[r²SCAN] CaAgGa3 intermetallic (Fmm2): mass per unit volume = 5.968 g/cm3, mean distance to the closest neighbouring atom = 2.705 Å, mean separation ⟨d⟩ between gallium and its 5 closest neighbors = 2.663 Å
[r²SCAN] CuAg3Si2Se6 (P1): mass per unit volume = 5.426 g/cm3, mean distance to the closest neighbouring atom = 2.369 Å, unit-cell parameter a = 6.988 Å, b = 7.086 Å, unit-cell parameter c = 7.136 Å, mean separation ⟨d⟩ between copper and its 4 closest neighbors = 2.418 Å
[r²SCAN] hafnium titanium molybdenum silicide (HfTi4MoSi4) (P4/m): mass per unit volume = 6.253 g/cm3, mean distance to the closest neighbouring atom = 2.507 Å, unit-cell parameter a = 6.705 Å, unit-cell parameter c = 3.416 Å, mean separation ⟨d⟩ between hafnium and its 4 closest neighbors = 2.666 Å, mean separation ⟨d⟩ between titanium and its 4 closest neighbors = 2.587 Å
[r²SCAN] Ta5WAu2 intermetallic (P-4m2): mass per unit volume = 17.70 g/cm3, mean distance to the closest neighbouring atom = 2.662 Å, unit-cell parameter a = 5.187 Å, unit-cell parameter c = 5.168 Å, mean separation ⟨d⟩ between tungsten and its 14 closest neighbors = 3.007 Å, mean separation ⟨d⟩ between tantalum and its 14 closest neighbors = 3.012 Å
[r²SCAN] barium tin phosphide (Ba2SnP2) (P21/c): mass per unit volume = 4.717 g/cm3, mean distance to the closest neighbouring atom = 2.775 Å, unit-cell parameter a = 8.829 Å, b = 9.745 Å, unit-cell parameter c = 7.708 Å, lattice parameter β (conventional cell) = 104.8 °
[r²SCAN] YCuAl intermetallic (P-62m): mass per unit volume = 5.223 g/cm3, mean distance to the closest neighbouring atom = 2.725 Å, unit-cell parameter a = 7.155 Å, unit-cell parameter c = 3.860 Å, mean separation ⟨d⟩ between copper and its 9 closest neighbors = 2.807 Å [experiment: a = 7.033, c = 4.023 Å (Single-crystal X-ray diffraction)]
[r²SCAN] lanthanum indium gallium germanide (La6In2GaGe) (F222): mass per unit volume = 6.630 g/cm3, mean distance to the closest neighbouring atom = 3.130 Å, unit-cell parameter a = 7.343 Å, b = 9.709 Å, unit-cell parameter c = 16.94 Å, mean separation ⟨d⟩ between gallium and its 8 closest neighbors = 3.198 Å
[PBEsol] HfSnGeSiO8 (Imm2): mass per unit volume = 6.931 g/cm3, mean distance to the closest neighbouring atom = 1.861 Å, unit-cell parameter a = 6.415 Å, b = 6.520 Å, unit-cell parameter c = 6.024 Å, mean separation ⟨d⟩ between tin and its 6 closest neighbors = 2.050 Å
[r²SCAN] iron tin germanide (Fe13SnGe2) (P4/mmm): mass per unit volume = 8.255 g/cm3, mean distance to the closest neighbouring atom = 2.490 Å, unit-cell parameter a = 5.846 Å, unit-cell parameter c = 5.826 Å, mean separation ⟨d⟩ between germanium and its 8 closest neighbors = 2.528 Å, mean separation ⟨d⟩ between tin and its 8 closest neighbors = 2.609 Å
[r²SCAN] AlGa5P2As4 (C2/m): mass per unit volume = 5.623 g/cm3, mean distance to the closest neighbouring atom = 2.577 Å, unit-cell parameter a = 6.394 Å, b = 11.27 Å, unit-cell parameter c = 6.429 Å, lattice parameter β (conventional cell) = 110.0 °
[PBEsol] Ba4ZnCdAs2Sb2 (Cm): mass per unit volume = 5.620 g/cm3, mean distance to the closest neighbouring atom = 2.938 Å, unit-cell parameter a = 17.17 Å, b = 4.633 Å, unit-cell parameter c = 8.326 Å, lattice parameter β (conventional cell) = 91.86 °
[r²SCAN] Zr3TaW8 intermetallic (P3m1): mass per unit volume = 14.62 g/cm3, mean distance to the closest neighbouring atom = 2.805 Å, unit-cell parameter a = 5.388 Å, unit-cell parameter c = 8.702 Å, mean separation ⟨d⟩ between tantalum and its 16 closest neighbors = 3.170 Å, mean separation ⟨d⟩ between zirconium and its 16 closest neighbors = 3.184 Å
[r²SCAN] ordered Cu2Zn0.5Hg0.5SnSe2Te2 (Amm2): mass per unit volume = 6.166 g/cm3, mean distance to the closest neighbouring atom = 2.515 Å, unit-cell parameter a = 8.509 Å, b = 8.442 Å, unit-cell parameter c = 11.88 Å, mean separation ⟨d⟩ between mercury and its 4 closest neighbors = 2.750 Å
[r²SCAN] Hf2ZrSe4 (P1): mass per unit volume = 8.186 g/cm3, mean distance to the closest neighbouring atom = 2.671 Å, mean separation ⟨d⟩ between zirconium and its 6 closest neighbors = 2.769 Å, mean separation ⟨d⟩ between hafnium and its 6 closest neighbors = 2.719 Å
[PBEsol] Pb2UCoO6 (Fm-3m): mass per unit volume = 9.921 g/cm3
[r²SCAN] HfTaNb4B8 (C2/m): mass per unit volume = 9.180 g/cm3, mean distance to the closest neighbouring atom = 2.080 Å, unit-cell parameter a = 4.581 Å, b = 14.11 Å, unit-cell parameter c = 4.582 Å, lattice parameter β (conventional cell) = 93.20 °